First-principles data

Compound & Space group & Case & Method & Result & experiment \\
\hline
PbZrN2 & P3m1 & at 3 GPa & PBE+D3(BJ) & a 3.488 Å; unit-cell parameter c 6.983 Å; crystallographic density Dx 7.367 g/cm^3; mean nearest-neighbour distance 2.119 Å; shortest Zr–neighbor distance in the first coordination shell 2.031 Å; longest Zr bond length in the first coordination shell 2.078 Å & - \\
PtIr2TiSi4 & Pm & -1% uniaxial strain along [010] & r2SCAN & a 5.745 Å; cell parameter along the b axis 3.647 Å; unit-cell parameter c 6.022 Å; crystallographic density Dx 10.09 g/cm^3; mean nearest-neighbour distance 2.414 Å; shortest Ti–neighbor distance in the first coordination shell 2.580 Å & - \\
SeO2 & Pmc21 & - & PBE+D3(BJ) & a 5.154 Å; cell parameter along the b axis 4.551 Å; unit-cell parameter c 7.542 Å; crystallographic density Dx 4.166 g/cm^3; mean nearest-neighbour distance 1.705 Å; shortest Se–neighbor distance in the first coordination shell 1.640 Å & SeO2 (selenolite, P42/mbc): density = 4.16 g/cm³ (calculated from X-ray cell) \\
SnSi4C5 & R3m & - & PBE & a 3.192 Å; unit-cell parameter c 39.44 Å; crystallographic density Dx 4.166 g/cm^3; mean nearest-neighbour distance 1.911 Å & - \\
WSnO5 & Pm & - & PBEsol & a 3.793 Å; cell parameter along the b axis 3.767 Å; unit-cell parameter c 6.724 Å; crystallographic density Dx 6.683 g/cm^3; mean nearest-neighbour distance 1.887 Å; lattice parameter β (conventional cell) 98.36 ° & - \\
Zn2SrSb2 & P-3m1 & -3% uniaxial strain along [11-20] & r2SCAN & a 4.502 Å; unit-cell parameter c 7.792 Å; crystallographic density Dx 5.717 g/cm^3; mean nearest-neighbour distance 2.804 Å; shortest Zn–neighbor distance in the first coordination shell 2.673 Å; longest Zn bond length in the first coordination shell 2.803 Å & unstrained Zn2SrSb2 (P-3m1): a = 4.5, c = 7.716 Å (diffraction) \\
Ga6ZnSiN8 & Pm & at 3 GPa & PBEsol & a 5.476 Å; cell parameter along the b axis 3.124 Å; unit-cell parameter c 10.23 Å; crystallographic density Dx 5.918 g/cm^3; mean nearest-neighbour distance 1.875 Å; shortest N–neighbor distance in the first coordination shell 1.714 Å & - \\
Fe3Ge2 & P-6m2 & - & PBEsol & a 3.940 Å; unit-cell parameter c 4.829 Å; crystallographic density Dx 8.000 g/cm^3; mean nearest-neighbour distance 2.345 Å & - \\
Pb5STe4 & I4/mmm & at 2 GPa & PBE & a 4.514 Å; unit-cell parameter c 31.79 Å; crystallographic density Dx 8.095 g/cm^3; mean nearest-neighbour distance 3.114 Å; shortest S–neighbor distance in the first coordination shell 2.943 Å; longest S bond length in the first coordination shell 3.192 Å & - \\
Hg6SSe2Te3 & P3m1 & - & r2SCAN & a 4.488 Å; unit-cell parameter c 21.99 Å; crystallographic density Dx 7.691 g/cm^3; mean nearest-neighbour distance 2.708 Å & - \\
Ta2W3CN4 & Amm2 & +1% uniaxial strain along [001] & PBEsol & a 2.846 Å; cell parameter along the b axis 2.887 Å; unit-cell parameter c 25.30 Å; crystallographic density Dx 15.68 g/cm^3; mean nearest-neighbour distance 2.195 Å; shortest C–neighbor distance in the first coordination shell 2.194 Å & - \\
K4MgFe3F12 & Cmmm & - & PBE+U & a 8.387 Å; cell parameter along the b axis 16.61 Å; unit-cell parameter c 4.126 Å & - \\